Calculated properties

Calculations on WZr2Se3Te3 (space group Cm) (at 4 GPa) with r2SCAN+rVV10 yield a mean atomic volume of 23.8 Å³/atom.
With DFT (r2SCAN), we obtain for La2Pd4Pt2Ga (space group C2/m) a mean atomic volume of 19.1 Å³/atom.
Calculations on MoS2 (space group #187) (ε_biax = -1.5% in the (0001) plane) with rev-vdW-DF2 yield a mean atomic volume of 18.0 Å³/atom. Experiment gives unstrained MoS2 (R3m) a volume of 17.73 Å³/atom (diffraction).
With DFT (r2SCAN), we obtain for Cs2Cu2Te4Zr (space group #5) a mean atomic volume of 34.8 Å³/atom.